crystal  symmetry  system  theory  result  experimental value
InBNAs  P3m1  pressure: 1 GPa  rev-vdW-DF2  density of states N(E) averaged over approximately EF ± 0.2 eV 0.385 states/eV per atom  -
Cs2PdC2  P-3m1  -  r²SCAN  atomic volume 29.5 Å3/atom  volume 29.02 Å³/atom (diffraction)
MnNi  Pm-3m  using the BeNi cell parameters  LDA  magnetic moment 0.27 μB/atom  -
Ti2VCu3  P3m1  at 15 GPa  r²SCAN  density of states N(E) averaged over approximately EF ± 0.2 eV 0.794 states/eV per atom  -
Cu2Ga2HfSnO8  Imm2  -  SevenNet-l3i5 (machine-learned potential)  polycrystalline shear modulus in the Voigt-Reuss-Hill approximation 26.58 GPa; Young's modulus E in the Hill approximation 75.39 GPa; ν (Hill average) 0.418; longitudinal wave velocity of the polycrystalline aggregate 5.239 km s⁻¹; transverse acoustic velocity vT in polycrystalline form 1.967 km s⁻¹; elastic-constant Debye temperature TD 290.8 K  -
Ge5Si3  P3m1  -  PBEsol  wavenumber of the lowest-lying optical phonon at the Brillouin zone centre (negative if imaginary) 49.85 cm^-1  -
NbTaSe2Te2  P-6m2  pressure: 3 GPa  PBEsol  density of states N(E) averaged over approximately EF ± 0.2 eV 1.039 states/eV per atom  -
SiC  Imm2  -  PBE  theoretical density 3.094 g/cc; average nearest-neighbor distance 1.817 Å; unit-cell edge length a 2.917 Å; lattice constant b 3.115 Å; unit-cell edge length c 14.21 Å; mean distance d_avg of the 4 nearest atoms from the C site 1.827 Å  SiC (6H, P63mc): density 3.22 g/cm³ (ceramic, 298 K, hot-pressed SiC-N grade, minor sintering additives, about 0.6 wt% O)